Calculated properties

KYS2 [P-3m1] by DFT (LDA) -> V/N 24.4 Å³ per atom [experiment: KYS2 (R-3m): volume = 25.54 Å³/atom (293 K, diffraction)]
Tl$_2$AsBi [I$\bar{4}$2d, No. 122] by DFT (LDA) -> V/N 34.0 Å³ per atom
MgSnP2O8 [C2/m] by SevenNet-0 (machine-learned potential) -> V/N 11.9 Å³ per atom
TiPdP [P-62m] by DFT-PBEsol -> V/N 14.0 Å³ per atom
Ti$_2$SiGe$_3$ [Amm2, No. 38] by DFT-HSE06 -> V/N 15.4 Å³ per atom
CsRb$_3$H$_4$Se$_4$ [P1, No. 1] by DFT-r2SCAN -> V/N 30.7 Å³ per atom
Ga3AlN2SbP [Cm] by optB88-vdW -> V/N 17.8 Å³ per atom
kesterite-type CZGS, (110)-plane biaxial strain: -3% by MACE-MPA-0+D3(BJ) (machine-learned potential) -> V/N 17.8 Å³ per atom
TiCu4 [I4/m] by PET-OMat-S (machine-learned potential) -> V/N 12.7 Å³ per atom
GaAlTeS [P3m1], -2.4% biaxial strain in the (0001) plane by r2SCAN+D3(BJ) -> V/N 25.1 Å³ per atom
Ca2PI [R-3m] by PET-OMAD-S (machine-learned potential) -> V/N 28.5 Å³ per atom [experiment: volume = 29.75 Å³/atom (diffraction)]
Tl$_3$VSe$_4$ [I$\bar{4}$3m, No. 217] by PET-OMAD-S (machine-learned potential) -> V/N 28.1 Å³ per atom
Sn$_2$HfSiO$_8$ [Cmm2, No. 35] by DFT-PBEsol -> V/N 11.1 Å³ per atom
Ni$_2$MoWGe$_4$Si$_4$ [C222, No. 21] by PET-OMat-S (machine-learned potential) -> V/N 14.4 Å³ per atom
MgTaIr$_2$ [P4/mmm, No. 123] by DFT (LDA) -> V/N 15.0 Å³ per atom
ScRh$_3$B$_2$ [P6/mmm, No. 191] by PET-OMAD-S (machine-learned potential) -> V/N 12.3 Å³ per atom